First-principles data

In the lab, VTe2 (P-3m1) shows a work function of 4.7 eV (film, 1 layer, (001) face, 300 K, synchrotron photoemission). Calculations on a nanosheet of CdI2-type vanadium(IV) telluride (3 layers) with PBE+D3(BJ) yield a WF of 4.58 eV.